Computed values

Crystal; Space group; Case; Theory; Remark; V/N [A^3/atom]; lab value
monoclinic Ga2NP; Cm; -; PET-OMat-S (machine-learned potential); -; 15.9; -
cubic NbWMn2; Fm-3m; -; PBEsol; -; 13.5; -
cubic MgCo6GaC2; Fm-3m; uniaxial strain ε = -1.5% along [111]; PET-OMat-S (machine-learned potential); -; 10.5; -
rhombohedral Co5PdNi2; R3m; -; EAM (force field); -; 11.7; -
orthorhombic Zr5Co; Cmmm; -; HSE06; -; 20.8; -
tetragonal RbZn4As3; P4/mmm; -; r2SCAN; -; 22.3; volume = 22.52 Å³/atom (200 K, diffraction)
MgRuGa; Cmcm; -; r2SCAN; -; 15.6; -
tetragonal LaGaO; P4/nmm; -; MACE-MPA-0 (machine-learned potential); -; 21.6; -
URuB4; Cmmm; -; MACE-MPA-0 (machine-learned potential); -; 10.1; -
rhombohedral Ti2Cr2C3; R-3m; -; HSE06; doubtful: a missing or small moment may come from starting with too little spin, or none; 10.0; -
monoclinic WSe3O12; C2; -; r2SCAN; -; 9.7; -
RhCu7; Fm-3m; +2% biaxial strain in the (001) plane; GFN1-xTB (tight binding); -; 13.9; -